First-principles data

| Crystal | Symmetry | System | Functional | Remark | Result | measured |
|---|---|---|---|---|---|---|
| BaSrSc4O8 | F-43m | - | DFT-HSE06 | - | lattice parameter a 9.356 Å; mass density 4.320 g/cm^3; mean nearest-neighbour distance 2.183 Å | - |
| ordered Ga1.5Al0.5NAs | Pm, monoclinic | (001) biaxial strain, ε = +1% | DFT-r2SCAN | - | lattice parameter a 4.995 Å; lattice parameter b 3.629 Å; c-axis lattice parameter 7.272 Å; mass density 5.216 g/cm^3; mean nearest-neighbour distance 2.055 Å; minimum first-shell distance around As 2.377 Å | - |
| Sr2CaMgCu4Sb4 | C2/m, monoclinic | (001) biaxial strain, ε = +1% | DFT-r2SCAN | - | lattice parameter a 18.41 Å; lattice parameter b 4.494 Å; c-axis lattice parameter 7.696 Å; mass density 5.642 g/cm^3; mean nearest-neighbour distance 2.788 Å; minimum first-shell distance around Mg 3.089 Å | - |
| TaCo2Al5 | I4/mmm | at 6 GPa | DFT-r2SCAN | - | lattice parameter a 3.850 Å; c-axis lattice parameter 14.04 Å; mass density 6.922 g/cm^3; mean nearest-neighbour distance 2.450 Å; minimum first-shell distance around Ta 2.722 Å; longest Ta–neighbour distance in the first coordination sphere 2.822 Å | - |
| BaSrY2O5 | P-1, triclinic | (001) biaxial strain, ε = +0.75% | DFT-r2SCAN | - | lattice parameter a 6.520 Å; lattice parameter b 6.573 Å; c-axis lattice parameter 8.171 Å; mass density 5.294 g/cm^3; mean nearest-neighbour distance 2.324 Å; minimum first-shell distance around Y 2.207 Å | - |
| RbCo2O3 | R-3m | - | PBE+U | - | lattice parameter a 5.758 Å; c-axis lattice parameter 19.44 Å | - |
| Al4SiC4 | P63mc | - | DFT-r2SCAN | - | lattice parameter a 3.274 Å; c-axis lattice parameter 21.67 Å; mass density 3.039 g/cm^3; mean nearest-neighbour distance 1.936 Å | a = 3.281, c = 21.67 Å (hexagonal, XRD), density = 3.03 g/cm³ (hexagonal) |
| InB3P3As | Cm, monoclinic | under 2 GPa pressure | DFT-r2SCAN | - | lattice parameter a 12.93 Å; lattice parameter b 3.422 Å; c-axis lattice parameter 6.096 Å; mass density 4.317 g/cm^3; mean nearest-neighbour distance 2.060 Å; minimum first-shell distance around B 1.946 Å | - |
| ordered Ta0.5Nb0.5I3Br | C2, monoclinic | under uniaxial strain of -0.75% in the [010] direction | HSE06+D3 | - | lattice parameter a 13.44 Å; lattice parameter b 7.466 Å; c-axis lattice parameter 9.454 Å; mass density 5.526 g/cm^3; mean nearest-neighbour distance 2.670 Å; minimum first-shell distance around I 2.680 Å | - |
| Ga4NAs2Sb | R3m, rhombohedral | - | DFT-r2SCAN | - | lattice parameter a 3.906 Å; c-axis lattice parameter 38.69 Å; mass density 5.503 g/cm^3; mean nearest-neighbour distance 2.295 Å | - |
| cubic perovskite AlBiO3 | - | - | DFT-r2SCAN | - | lattice parameter a 3.757 Å; mass density 8.890 g/cm^3; mean nearest-neighbour distance 2.034 Å | AlBiO3 (perovskite, R3c): density = 8.201 g/cm³ (from unit-cell volume) |
| CaMgTi4O10 | Amm2, orthorhombic | under uniaxial strain of -0.5% in the [001] direction | DFT-HSE06 | - | lattice parameter a 11.44 Å; lattice parameter b 3.725 Å; c-axis lattice parameter 10.42 Å; mass density 3.112 g/cm^3; mean nearest-neighbour distance 1.831 Å; minimum first-shell distance around O 1.651 Å | - |
| Sn2Si7C | R3m, rhombohedral | - | DFT-r2SCAN | - | lattice parameter a 3.863 Å; c-axis lattice parameter 47.76 Å; mass density 3.599 g/cm^3; mean nearest-neighbour distance 2.271 Å | - |
| AuZn5 | P21/m, monoclinic | (010) biaxial strain, ε = -1.5% | DFT-r2SCAN | - | lattice parameter a 3.758 Å; lattice parameter b 8.101 Å; c-axis lattice parameter 5.844 Å; mass density 9.836 g/cm^3; mean nearest-neighbour distance 2.598 Å; minimum first-shell distance around Zn 2.565 Å | - |
| Ag2InSeS2 | Cc, monoclinic | (001) biaxial strain, ε = +1% | DFT-r2SCAN | - | lattice parameter a 7.263 Å; lattice parameter b 12.65 Å; c-axis lattice parameter 7.045 Å; mass density 5.210 g/cm^3; mean nearest-neighbour distance 2.499 Å; minimum first-shell distance around Ag 2.473 Å | - |
| Al7As4Sb3 | R3, rhombohedral | under uniaxial strain of +2.4% in the [0001] direction | DFT-HSE06 | - | lattice parameter a 10.96 Å; c-axis lattice parameter 10.44 Å; mass density 3.915 g/cm^3; mean nearest-neighbour distance 2.516 Å; minimum first-shell distance around Sb 2.641 Å; longest Sb–neighbour distance in the first coordination sphere 2.685 Å | - |
| HfTe5 | Cmcm, orthorhombic | under uniaxial strain of -4.5% in the [100] direction | r2SCAN+D3(BJ) | - | lattice parameter a 3.812 Å; c-axis lattice parameter 13.85 Å; mass density 6.943 g/cm^3; mean nearest-neighbour distance 2.866 Å; minimum first-shell distance around Hf 2.909 Å; mean strain normal to the load axis 0.929 % | HfTe5 (Cmcm): a = 3.974, b = 14.492, c = 13.73 Å (diffraction, on the paper's own axes); unstrained HfTe5 (Cmcm): density = 6.858 g/cm³ (X-ray lattice constants) |
| W6Ni7 | R-3m, rhombohedral | (0001) biaxial strain, ε = +0.5% | DFT-r2SCAN | - | lattice parameter a 4.747 Å; c-axis lattice parameter 25.59 Å; mass density 15.10 g/cm^3; mean nearest-neighbour distance 2.472 Å; minimum first-shell distance around Ni 2.359 Å; longest Ni–neighbour distance in the first coordination sphere 2.869 Å | - |
| FeCu2 | P21/m, monoclinic | - | DFT-PBEsol | not the ground state | lattice parameter a 3.622 Å; lattice parameter b 3.581 Å; c-axis lattice parameter 5.554 Å; mass density 8.917 g/cm^3; mean nearest-neighbour distance 2.487 Å; conventional unit-cell parameter β 109.0 ° | - |
| PtV2S6 | C2/m, monoclinic | under uniaxial strain of -2% in the [010] direction | r2SCAN+D3(BJ) | - | lattice parameter a 11.72 Å; lattice parameter b 3.006 Å; c-axis lattice parameter 9.675 Å; mass density 5.267 g/cm^3; mean nearest-neighbour distance 2.341 Å; minimum first-shell distance around V 2.346 Å | - |
| CaZn2O3 | Immm, orthorhombic | under 20 GPa pressure | DFT-HSE06 | - | lattice parameter a 2.987 Å; lattice parameter b 4.069 Å; c-axis lattice parameter 10.14 Å; mass density 5.898 g/cm^3; mean nearest-neighbour distance 2.007 Å; minimum first-shell distance around O 1.891 Å | - |
| In6GaAsP2Sb4 | Cm | - | DFT-r2SCAN | - | lattice parameter a 19.23 Å; lattice parameter b 4.417 Å; c-axis lattice parameter 10.77 Å; mass density 5.405 g/cm^3; mean nearest-neighbour distance 2.632 Å; conventional unit-cell parameter β 111.8 ° | - |
| C22H12N2O2S | P-1, triclinic | under 1 GPa pressure | rVV10 | - | lattice parameter a 6.910 Å; lattice parameter b 10.34 Å; c-axis lattice parameter 10.48 Å; mass density 1.677 g/cm^3; mean nearest-neighbour distance 1.206 Å; minimum first-shell distance around O 1.455 Å | C22H12N2O2S (P-1): a = 7.175, b = 10.612, c = 10.682 Å (173.1 K, X-ray diffraction, on the paper's own axes) |
| K2SnSeTe | P21/m, monoclinic | - | DFT-HSE06 | - | lattice parameter a 9.248 Å; lattice parameter b 4.485 Å; c-axis lattice parameter 9.852 Å; mass density 3.359 g/cm^3; mean nearest-neighbour distance 2.946 Å; conventional unit-cell parameter β 102.5 ° | - |
| C6H6Cl6FeO9Ru2 | P-1, triclinic | - | r2SCAN+rVV10 | - | lattice parameter a 6.741 Å; lattice parameter b 11.69 Å; c-axis lattice parameter 12.41 Å; mass density 2.488 g/cm^3; mean nearest-neighbour distance 1.412 Å; minimum first-shell distance around H 0.973 Å | a = 6.91, b = 11.773, c = 12.556 Å (single crystal, 120 K, single-crystal X-ray diffraction, on the paper's own axes) |
| Mn3GeSn2 | P6/mmm | no spin | DFT-r2SCAN | - | lattice parameter a 5.024 Å; c-axis lattice parameter 4.514 Å; mass density 7.992 g/cm^3; mean nearest-neighbour distance 2.569 Å | - |
| LaBiS | P4/nmm, tetragonal | - | DFT-r2SCAN | - | lattice parameter a 4.297 Å; c-axis lattice parameter 9.148 Å; mass density 7.469 g/cm^3; mean nearest-neighbour distance 2.928 Å; minimum first-shell distance around Bi 3.039 Å; longest Bi–neighbour distance in the first coordination sphere 3.039 Å | - |
| Sc2Fe2CoAl | C2/m, monoclinic | (100) biaxial strain, ε = +1% | DFT-PBEsol | - | lattice parameter a 8.529 Å; lattice parameter b 4.966 Å; c-axis lattice parameter 4.950 Å; mass density 5.574 g/cm^3; mean nearest-neighbour distance 2.600 Å; minimum first-shell distance around Co 2.467 Å | - |
| α-CO | P213 | at 1 GPa | HSE06+D3 | - | lattice parameter a 5.304 Å; mass density 1.246 g/cm^3; mean nearest-neighbour distance 1.130 Å; minimum first-shell distance around C 1.130 Å; longest C–neighbour distance in the first coordination sphere 1.130 Å; relative change in volume ΔV/V0 -15.41 % | CO (cubic, P213) at ambient pressure: a = 5.64 Å; CO (solid, P213) at ambient pressure: density = 1.05 g/cm³ (corrected to 0 K) |
| BaSrCa2Sb2O | I4mm, tetragonal | - | DFT-HSE06 | - | lattice parameter a 4.842 Å; c-axis lattice parameter 17.47 Å; mass density 4.577 g/cm^3; mean nearest-neighbour distance 2.810 Å | - |
| V3Mo2 | R-3m | +3% uniaxial strain along [11-20] | DFT-r2SCAN | - | lattice parameter a 4.260 Å; c-axis lattice parameter 13.37 Å; mass density 8.036 g/cm^3; mean nearest-neighbour distance 2.572 Å; minimum first-shell distance around V 2.567 Å; longest V–neighbour distance in the first coordination sphere 3.072 Å | - |
| Pr2S2Te | I4/mmm, tetragonal | - | DFT-PBEsol | - | lattice parameter a 4.416 Å; c-axis lattice parameter 13.67 Å; mass density 5.899 g/cm^3; mean nearest-neighbour distance 2.883 Å | - |